Simulation summary

According to optB88-vdW, In8P7Sb (space group P-4m2) (remark: doubtful: it includes the strain energy of another functional's geometry) has a formation energy of -0.18 eV per atom.
According to r²SCAN+D3(BJ), HfZrV2N4 (space group P3m1) has a calculated band gap of 0.00 eV.
According to HSE06, HfZrV6Ge4 (space group Amm2, orthorhombic) (+2.4% biaxial strain in the (001) plane) has a volume of 15.7 Å³ per atom.
At the SevenNet-l3i5 (machine-learned potential) level, Ti2W2CoAl7 (space group Imm2, orthorhombic) shows a volume of 14.8 Å³ per atom.
According to PBEsol, Fe5B2 (space group Cmmm, orthorhombic) has a volume of 9.3 Å³ per atom.
At the PET-OMat-S (machine-learned potential) level, SrLi2Ni (space group Cmcm, orthorhombic) shows a formation energy of 0.04 eV per atom.
At the EAM (force field) level, Pt3Co3Al2 (space group Pmmm) (remark: doubtful: it relaxed to a cell whose proportions differ from the given one's by over 8%) shows a bulk modulus of 198 GPa.
At the HSE06 level, BeMnTe2 (space group I-42d, tetragonal) shows a calculated band gap of 2.88 eV.
According to PBEsol, FeB-type MnB (space group Pnma, orthorhombic) (-0.75% biaxial strain in the (010) plane) has a volume of 8.0 Å³ per atom. Experiment gives unstrained MnB (Pnma) a volume of 8.59 Å³/atom (300 K, diffraction).
At the r2SCAN level, WIrNi2Ge2 (space group P4mm, tetragonal) shows a volume of 13.4 Å³ per atom.
According to LDA, cubic K3AlF6 (started as Fm-3m) has a formation energy of -3.37 eV per atom. In the lab, K3AlF6 (tetragonal, I41/a) shows a formation enthalpy of -3326.3 kJ/mol (298 K).
According to OFR2, Zr2CoNi3Ge3 (space group Amm2, orthorhombic) (-1% biaxial strain in the (001) plane) has a calculated band gap of 0.00 eV.
At the MACE-MPA-0 (machine-learned potential) level, Ti5Mg2 (space group C2/m, monoclinic) shows a volume of 18.3 Å³ per atom.
According to LDA, In3Ga5Sb5As3 (space group Pmm2, orthorhombic) (remark: doubtful: it includes the strain energy of another functional's geometry) has a formation energy of -0.14 eV per atom.
At the r2SCAN level, Ti2Te (space group P63/mmc, hexagonal) shows a density of 6.126 g/cm³, a mean distance to the nearest neighbour of 2.783 Å, a lattice constant a of 3.419 Å, a lattice constant c of 11.96 Å and a mean distance from the Te site to its 6 nearest neighbours of 2.783 Å.
At the PBEsol+SOC level, Ru2Co3PtAl6 (space group P4/mmm, tetragonal) shows a magnetic moment of 0.03 μB per atom.